trigonal Sc₂Pb₂Se₅ in P3m1, No. 156, P3m1 ordering, 29% unlike pairs | WC | calculated band gap Eg 0.00 eV
fluorite CdF2 in Fm-3m | r2SCAN | calculated band gap Eg 3.79 eV; vs expt.: band gap = 8.0 eV (approximate)
A15 IrMo₃, +1.5% biaxial strain in (110), no Poisson relaxation | PBEsol | calculated band gap Eg 0.00 eV; vs expt.: unstrained IrMo3 (Pm-3n): band gap = 0 eV (a metal, no gap)
zinc-blende ZnSe in F-43m, -3% biaxial strain in the (001) plane | HSE06@PBE | calculated band gap Eg 2.40 eV; vs expt.: unstrained ZnSe (zincblende, F-43m): band gap = 2.7 eV (298 K)
trigonal HfSi₃C₂Ge₂ in P3m1, No. 156 | vdW-DF-cx | calculated band gap Eg 0.00 eV
SnGe9 in Imm2, +2.25% uniaxial strain along [100] | PBEsol | calculated band gap Eg 0.00 eV; vs expt.: Ge0.9Sn0.1 (alloy, Fd-3m): smallest direct gap = 0.53 eV (film, 59 nm, 82 K, photovoltage spectroscopy)
tetragonal MoV₂S₆ in P4₂/mnm, No. 136 | PBEsol | calculated band gap Eg 0.00 eV
Ta3VO10 in Pm | HSEsol | calculated band gap Eg 2.94 eV
Co2AgPd in P2/m, no spin | rSCAN | calculated band gap Eg 0.00 eV
cubic AgKO in F4̄3m, No. 216 | LDA | calculated band gap Eg 0.00 eV
LaAlO3 in I4/mcm | SCAN | calculated band gap Eg 4.09 eV; vs expt.: LaAlO3 (amorphous): band gap = 5.6 eV
monoclinic ordered Sn₀.₂₅Si₀.₇₅O₂ in C2, No. 5, +2% biaxial strain in (001), no Poisson relaxation | PBE+D3 | calculated band gap Eg 3.45 eV